Simulation summary

At the PBEsol level, cubic Cu<sub>2</sub>O in Pn-3m, no. 224 (+1.2% biaxial strain in the (001) plane) shows a density of 6.290 g/cm³, a mean distance to the nearest neighbour of 1.831 Å, a shortest distance from Cu to its first shell of neighbours of 1.831 Å and a longest distance from Cu to its first shell of neighbours of 1.831 Å. When unstrained Cu2O (Pn-3m) is measured, the density is 6 g/cm³ (293 to 298 K).
According to TPSS, KNbO3 in P4mm has a computed smallest direct gap of 2.414 eV.
According to PBEsol, orthorhombic AlMnF<sub>5</sub> in Cmcm, no. 63 (no spin) has an energy relative to the ferromagnetic start of 3215 meV per Mn atom.
At the PBE+U level, orthorhombic Tl<sub>5</sub>GdDy<sub>2</sub> in Cmcm, no. 63 shows a lattice constant a of 10.18 Å, a lattice constant b of 8.145 Å and a lattice constant c of 10.60 Å.
At the PBEsol level, cinnabar-type HgTe shows a shear modulus (Hill average) of 14.95 GPa, a Young's modulus (Hill average) of 38.75 GPa, an elastic constant C11 of 48.10 GPa, an elastic constant C12 of 16.48 GPa, an elastic constant C13 of 25.84 GPa and an elastic constant C33 of 56.35 GPa. Experiment gives HgTe (F-43m) a shear modulus of 14.7 GPa and a Young's modulus of 39.4 GPa (290 K, Hill average from single-crystal stiffnesses).
According to SCAN, AgF in Pm-3m (+1% biaxial strain in the (001) plane) (remark: doubtful) has a density of states within about 0.2 eV of the Fermi level of 0.056 states/eV per atom.
At the r2SCAN level, tetragonal Pt<sub>3</sub>W in I4/mmm, no. 139 (-0.75% biaxial strain in the (001) plane) shows a volume of 15.1 Å³/atom.
At the MACE-MPA-0+D3(BJ) (machine-learned potential) level, monoclinic Sn<sub>2</sub>HfGeO<sub>8</sub> in P2/m, no. 10 (remark: without LO-TO splitting) shows a highest zone-center phonon frequency of 752 cm-1.
At the PBEsol level, orthorhombic CrTa<sub>2</sub>C<sub>3</sub> in Immm, no. 71 shows a formation energy of -0.38 eV/atom.
According to GFN1-xTB (tight binding), B6Al2P7As in P3m1 has a volume of 14.2 Å³/atom.
According to PBE+D3(BJ), tetragonal AuNaB<sub>2</sub>Te<sub>4</sub> in I422, no. 97 has a density of states within about 0.2 eV of the Fermi level of 0.238 states/eV per atom.
According to PBEsol+D3(BJ), rhombohedral Ca<sub>2</sub>NI in R-3m, no. 166 (-2% uniaxial strain along [11-20]) has a volume of 21.0 Å³/atom.
At the RPBE level, orthorhombic Sn<sub>2</sub>BiKO<sub>6</sub> in Pmm2, no. 25 (remark: doubtful: it includes the strain energy of another functional's geometry) shows a formation energy of -1.32 eV/atom.
At the LAK level, trigonal HfSi<sub>7</sub>C<sub>4</sub>Ge<sub>4</sub> in P3m1, no. 156 (remark: doubtful: it includes the strain energy of another functional's geometry) shows a formation energy of 0.31 eV/atom.
According to RPBE, CsCl-type AuTi has a net magnetic moment of 0.52 μB/atom.
At the r2SCAN+rVV10 level, NbMoS4 in P-3m1 (-0.8% biaxial strain in the (0001) plane) (remark: doubtful: the average over energy may be far from the value at the Fermi level itself, and can even change the other way) shows a density of states within about 0.4 eV of the Fermi level of 0.336 states/eV per atom.
At the PBE+D3(BJ) level, trigonal Se in P3221 (-3.6% biaxial strain in the (10-10) plane, other dimensions held) shows a lowest optical phonon at the zone centre (negative if imaginary) of 141.8 cm⁻¹.
At the PBEsol level, Sc2AlN3 in C2/m (-4.5% uniaxial strain along [100]) shows a longest distance from N to its first shell of neighbours of 2.282 Å and a mean transverse strain of 0.966 %.
At the PBEsol level, tetragonal Ga<sub>2</sub>InP<sub>3</sub> in I-4m2, no. 119 (-3.6% uniaxial strain along [100], other dimensions held) (remark: doubtful) shows a mean electron effective mass of 0.35 m_e.
According to PBE+D3(BJ), Nb2S3Te in P3m1 has a volume of 20.2 Å³/atom.
At the PET-OMat-S (machine-learned potential) level, PdAu3 in I4/mmm (+0.75% uniaxial strain along [001]) shows a volume of 17.2 Å³/atom.
At the PBE0@PBE level, a 2D slab of GaInSe<sub>2</sub> shows a computed smallest direct gap of 3.012 eV.
At the optB88-vdW level, monoclinic Sn<sub>4</sub>S<sub>2</sub>SeTe in C2/m, no. 12 (+0.5% biaxial strain in the (100) plane) shows a volume of 27.6 Å³/atom.
At the r2SCAN level, InZr<sub>2</sub>C MAX phase in P6<sub>3</sub>/mmc, no. 194 (+1.5% biaxial strain in the (0001) plane) shows a strain normal to the (0001) plane of -0.779 %.
According to SevenNet-0 (machine-learned potential), trigonal Ga<sub>3</sub>PSb<sub>2</sub> in P3m1, no. 156 has a formation energy of -0.18 eV/atom.
At the MACE-MPA-0 (machine-learned potential) level, GeSiO4 in Cm (Cm order with 50% unlike pairs) shows a volume of 19.3 Å³/atom.
According to r2SCAN, MnTe in I-4m2 (at 3 GPa) has a computed band gap of 1.71 eV. In the lab, MnTe (P63/mmc) shows a band gap of 1.3 eV (roughly, an indirect gap, at liquid-helium temperature, on a bulk sample).
At the PBEsol level, trigonal CsSbP<sub>2</sub>O<sub>8</sub> in P-3, no. 147 (-0.8% uniaxial strain along [0001]) shows a lowest optical phonon at the zone centre (negative if imaginary) of 55.14 cm⁻¹, a mean electronic relative permittivity of 2.838, a long-wavelength refractive index (mean over directions) of 1.685 and a birefringence (extraordinary less ordinary index) of 0.004.
According to PBE, monoclinic Ni<sub>3</sub>PdGeSi<sub>3</sub> in Pm, no. 6 has a density of 6.837 g/cm³, a mean distance to the nearest neighbour of 2.340 Å, a lattice constant a of 5.378 Å, a lattice constant b of 3.399 Å, a lattice constant c of 5.839 Å and a β of the conventional cell of 90.06 °.
At the PBEsol level, rhombohedral Al<sub>4</sub>C<sub>3</sub> (-2% uniaxial strain along [0001]) shows a computed smallest direct gap of 1.859 eV.
At the LAK level, K5PS4Cl2 in Amm2 shows a volume of 30.2 Å³/atom.
At the PET-OMAD-S (machine-learned potential) level, tetragonal W<sub>2</sub>Si<sub>3</sub>C<sub>5</sub> in I-4m2, no. 119 (remark: without LO-TO splitting) shows a highest zone-center phonon frequency of 842 cm-1.